DFT results

Pb<sub>4</sub>SSe<sub>2</sub>Te (#66) by mBJ (remark: doubtful) -> electron effective mass 0.21 electron masses
hexagonal Ge2Sb2Te5 (P-3m1) by LDA (remark: doubtful: the k-mesh, or the interpolation on it, may be too coarse) -> density of states within about 0.2 eV of the Fermi level 0.101 states/eV per atom
Pd2MnGa (Fm-3m), at 10 GPa by optB86b-vdW -> density of states within about 0.2 eV of the Fermi level 0.485 states/eV per atom, mean Fermi velocity 6.229 10⁵ m/s, spin polarisation near the Fermi level -22.32 %, largest spin moment on one atom 3.659 μB
Ru2As3Bi (Pm) by PET-MAD-S 1.6 (machine-learned potential) -> formation energy -0.23 eV per atom
CoRu<sub>5</sub>Sn<sub>6</sub> (#12) by PBEsol+SOC -> calculated band gap 0.00 eV
RuRh2Al3 (P-3m1) by SevenNet-l3i5 (machine-learned potential) -> bulk modulus 197 GPa
C<sub>2</sub>H<sub>6</sub>Cl<sub>5</sub>TaTe (#36), at 2 GPa by r2SCAN+D3(BJ) -> lattice constant a 7.829 Å, lattice constant b 11.53 Å, lattice constant c 10.35 Å, density 3.668 g/cm³, mean distance to the nearest neighbour 1.646 Å, shortest distance from H to its first shell of neighbours 1.084 Å; vs measured: C2H6Cl5TaTe (Cmc21): a = 8.023, b = 11.998, c = 10.752 Å (100 K, diffraction, on the paper's own axes)
Pb<sub>2</sub>Se<sub>5</sub>Sn<sub>4</sub>Te (#156) by PET-OMAD-S (machine-learned potential) -> lowest optical phonon at the zone centre (negative if imaginary) 27.66 cm⁻¹
CoGeHf (#62), (001)-plane biaxial strain: +2.4% by PBEsol -> volume 15.0 Å³ per atom
CoF<sub>6</sub>Ga (#148), -1.5% [0001] uniaxial strain by r2SCAN -> magnetic moment 0.50 μB per atom
Al<sub>6</sub>CuNiRh<sub>2</sub> (#38) by PET-OMat-S (machine-learned potential) -> lowest optical phonon at the zone centre (negative if imaginary) -48.82 cm⁻¹
Cl<sub>6</sub>GeSr (#225) by PBEsol+D3(BJ)-ATM -> volume 33.1 Å³ per atom